{"formula": "CuMnSbS4", "sg": "No. 74", "xc": "r²SCAN", "m(Cu) [Bohr magnetons]": -0.09, "m(Mn) [Bohr magnetons]": 3.96}
{"formula": "Na3TcCl8", "sg": "No. 21", "xc": "r2SCAN+rVV10", "m(Tc) [Bohr magnetons]": 1.88}
{"formula": "Co13Ir2", "sg": "P-1", "xc": "r²SCAN", "m(Ir) [Bohr magnetons]": 0.78}
{"formula": "Y5GaAl2", "sg": "I4/mcm", "xc": "r²SCAN", "m(Ga) [Bohr magnetons]": 0.04}
{"formula": "Hf2FeNi9", "sg": "No. 123", "xc": "r²SCAN", "m(Fe) [Bohr magnetons]": 3.32}
{"formula": "Na2CuMnI6", "sg": "No. 146", "xc": "r2SCAN+U+rVV10", "m(Cu) [Bohr magnetons]": -0.21, "m(Mn) [Bohr magnetons]": 4.45}
{"formula": "Eu2Mn(BO3)2", "sg": "No. 12", "xc": "r2SCAN+U", "m(Eu) [Bohr magnetons]": 6.77, "m(Mn) [Bohr magnetons]": -4.24}
{"formula": "Cs3Li2UBr9", "sg": "No. 164", "xc": "r2SCAN+U", "m(U) [Bohr magnetons]": 1.96}
{"formula": "Mn7O12", "sg": "No. 204", "xc": "r2SCAN+U", "m(O) [Bohr magnetons]": -0.03}
{"formula": "Zr3Fe2Co", "sg": "No. 123", "xc": "r²SCAN", "m(Fe) [Bohr magnetons]": 1.69, "m(Co) [Bohr magnetons]": 1.39}
{"formula": "Co5MnS8", "sg": "No. 216", "xc": "r²SCAN", "m(Mn) [Bohr magnetons]": 3.81}
{"formula": "YNi7O12", "sg": "No. 204", "xc": "r2SCAN+U", "m(O) [Bohr magnetons]": -0.10}
{"formula": "AlCr5Se8", "sg": "No. 216", "xc": "r²SCAN", "m(Al) [Bohr magnetons]": 0.03}
{"formula": "RbBaNpO4", "sg": "No. 107", "xc": "r²SCAN", "m(Np) [Bohr magnetons]": 1.73}
{"formula": "CeAuGe", "sg": "P63/mmc", "experiment": "CeAuGe (P63mc): ordered moment 1.05 μB (for Ce, 1.5 K, neutron powder diffraction)", "xc": "r²SCAN", "m(Ce) [Bohr magnetons]": 1.01}
{"formula": "Ru2ZnSn", "sg": "No. 225", "xc": "r²SCAN", "m(Ru) [Bohr magnetons]": 0.22}